Simulation summary

Crystal  Symmetry  System  Theory  Remark  Result  measured
titanium  Fm-3m  -  PBE  -  mean atomic volume 17.4 Å^3/atom  Ti (P63/mmc): volume 17.66 Å³/atom (diffraction)
Sr2GeMnO6  P-3m1  at 6 GPa  PBE+U  not the ground state  maximum site-projected spin moment 2.839 μ_B  -
HfO6Pb2Sn  P4mm  -  SevenNet-0 (machine-learned potential)  without LO-TO splitting  highest-frequency Γ mode without LO–TO splitting 739 cm⁻¹  -
LuO8Ta2Y  P2  +3% uniaxial strain parallel to [100]  PBE  doubtful  distance from oxygen to the furthest atom in its first coordination sphere 2.301 Å; mean transverse normal strain -1.299 %  -
O6Sr2VZr  P4/mmm  -  LAK  -  net magnetic moment μ 0.10 μB/atom  -
tetragonal lead(II) titanate  P4mm  -  PBEsol  -  mean atomic volume 12.6 Å^3/atom  volume 12.62 Å³/atom (298 K, diffraction)
NbSi4TiW2  Pmm2  +2.4% uniaxial strain parallel to [100]  PW91  -  theoretical energy band gap 0.00 eV  -
K2ClBr  R-3m  -2% biaxial strain in the (0001) plane  MACE-MPA-0+D3(BJ) (machine-learned potential)  -  E(ε) − E(0) 2.082 meV atom⁻¹; average in-plane stress (tensile positive) -0.515 GPa  -
manganese monoselenide  R-3m  under biaxial strain of +1% in the (0001) plane  vdW-DF  -  net magnetic moment μ 0.00 μB/atom  -
TiZrS4  P3m1  +1.5% uniaxial strain along [11-20], other dimensions held  PBE+D3(BJ)  doubtful: the gap is so narrow that the bands may be inverted  direction-averaged hole mass m_h (harmonic mean) 0.581 m_e  -
GaMg2P4V  I-4  under biaxial strain of +1% in the (100) plane  PBEsol  without LO-TO splitting  highest-frequency Γ mode without LO–TO splitting 418 cm⁻¹  -
NNi3Zn  Pm-3m  -  rSCAN  -  theoretical energy band gap 0.00 eV  band gap 0 eV (perovskite, a metal, no gap)
ordered Ba0.5Sr0.5HfO3  P4/mmm  shear strain of +2.4% between the [110] and [001] directions  r2SCAN  -  mean NN distance 2.226 Å; smallest first-neighbour distance of hafnium 2.040 Å; distance from hafnium to the furthest atom in its first coordination sphere 2.095 Å  -
D022 TaAl3  I4/mmm  -2% uniaxial strain along [110]  PBEsol  without LO-TO splitting  highest-frequency Γ mode without LO–TO splitting 393 cm⁻¹  -
ideal β-cristobalite germanium(IV) oxide  -  -  PBEsol  -  theoretical energy band gap 2.08 eV  GeO2 (rutile, P42/mnm): band gap 4.6 eV
WMoS4  -  sheet, +0.8% uniaxial strain along a shortest lattice vector  Stillinger-Weber (force field)  without LO-TO splitting  highest-frequency Γ mode without LO–TO splitting 499 cm⁻¹  -